Fe$_{2}$NiSi$_{6}$ in No. 65 | DFT (r2SCAN) | modulus of rigidity (G): 114 GPa | Young's modulus: 279 GPa
Ba$_{3}$Au in No. 148 | DFT (r2SCAN) | ΔH$_{f}$: -0.42 eV/atom
FeO in C2/c, gap: HSE06, wavelength: 589, thickness: 500 | r²SCAN+U | calculated Kane energy at the minimum direct band gap: 0.00 eV
RaBaHf2O6 in Fm-3m | hybrid DFT (HSE06) | low-frequency dielectric constant: 36.9
Cs$_{2}$PbTa$_{2}$O$_{7}$ in No. 166 | DD-r²SCANH with spin-orbit coupling | calculated electronic band gap: 6.31 eV
TmNi2In3 in Imm2 | DFT (r2SCAN) | ΔH$_{f}$: -0.25 eV/atom
Mn7O8 in Fm-3m | DFT (r2SCAN) | V/N: 11.1 Å^3/atom
Cu$_{2}$TiF$_{7}$ in No. 4 | r²SCAN+U | D$_{calc}$: 4.06 g/cm^3 | D(E$_{F}$): 0.35 per eV per atom
CsK(ClO$_{4}$)$_{2}$ in No. 119 | hybrid DFT (HSE06) | ΔH$_{f}$: -0.62 eV/atom
NaNb$_{3}$Se$_{6}$ in No. 189 | DFT (r2SCAN) | ΔH$_{f}$: -1.12 eV/atom
KMnOCl$_{2}$ in No. 123 | r²SCAN+U+rVV10 | total magnetic moment per atom: 0.00 μ_B/atom
ordered K$_{1.5}$Na$_{0.5}$O in No. 129 | hybrid DFT (HSE06) | V/N: 19.7 Å^3/atom
Nb$_{2}$CS$_{2}$ in No. 166 | hybrid DFT (HSE06) | calculated electronic band gap: 0.00 eV; vs measured: Nb2CS2 (MXene): band gap = 0 eV (a metal, no gap)
LiCdFeF6 in P-31c | r²SCAN+U | total magnetic moment per atom: 0.00 μ_B/atom
ScSi in No. 221 | DFT-PBE | D$_{calc}$: 3.31 g/cm^3 | cohesive energy: 4.75 eV/atom | D(E$_{F}$): 1.22 per eV per atom; vs measured: ScSi (Cmcm): density = 3.363 g/cm³ (X-ray)
cubic Ag$_{2}$O in No. 224 | hybrid DFT (HSE06) | calculated E$_{g}$ (direct): 1.17 eV; vs measured: band gap = 1.2 eV (approximate value)
NaPt$_{4}$Bi in No. 216 | DFT (r2SCAN) | ΔH$_{f}$: -0.26 eV/atom
KSrP in No. 194 | DFT (r2SCAN) | total magnetic moment per atom: 0.00 μ_B/atom
Ni3P4 in C2/m | DFT-PBE | total magnetic moment per atom: 0.00 μ_B/atom
BaRuOsO6 in P312 | DFT (r2SCAN) | largest local moment: 1.28 Bohr magnetons | saturation magnetisation μ_0M_s: 0.00 T
rock-salt RbBr in Fm-3m | the RPA on the volume (on PBEsol's orbitals) | RPA equilibrium volume: 40.22 Å^3/atom; vs measured: volume = 40.65 Å³/atom (diffraction)
LaTeI in No. 62 | r²SCAN+D4 | ΔH$_{f}$: -1.76 eV/atom
Li$_{3}$Y$_{5}$W$_{2}$B$_{20}$ in No. 65 | DFT (r2SCAN) | modulus of rigidity (G): 146 GPa | Young's modulus: 341 GPa
Ra$_{4}$BiAsO in No. 129 | DFT (r2SCAN) | total magnetic moment per atom: 0.00 μ_B/atom